DFT results

## LiCaCuSiS4 in I-4
r²SCAN results
remark: without LO-TO splitting
highest phonon wavenumber at q = 0 (without LO–TO splitting): 526 cm^-1

## potassium niobate in Cc
r²SCAN results
remark: without LO-TO splitting
highest phonon wavenumber at q = 0 (without LO–TO splitting): 855 cm^-1
experimental value: KNbO3 (orthorhombic perovskite, Amm2): highest zone-centre phonon 600 cm⁻¹ (ceramic, 300 K, Raman)

## beta-metaboric acid
r²SCAN results
remark: without LO-TO splitting
highest phonon wavenumber at q = 0 (without LO–TO splitting): 3330 cm^-1

## rutile titanium dioxide in P4₂/mnm
HSE06 results
remark: without LO-TO splitting
highest phonon wavenumber at q = 0 (without LO–TO splitting): 828 cm^-1
experimental value: highest zone-centre phonon 826 cm⁻¹ (rutile, Raman-active B2g mode)

## LiBiO3 in R-3
r²SCAN results
remark: without LO-TO splitting
highest phonon wavenumber at q = 0 (without LO–TO splitting): 560 cm^-1

## CuBe3GaO5 in P3m1
r²SCAN results
remark: without LO-TO splitting
highest phonon wavenumber at q = 0 (without LO–TO splitting): 1055 cm^-1

## Ca3Ti2O7 in Cmc21
HSEsol results
remark: without LO-TO splitting
highest phonon wavenumber at q = 0 (without LO–TO splitting): 841 cm^-1

## FeO₁₆SbTi₆ in P2
r2SCAN+U results
remark: without LO-TO splitting
highest phonon wavenumber at q = 0 (without LO–TO splitting): 822 cm^-1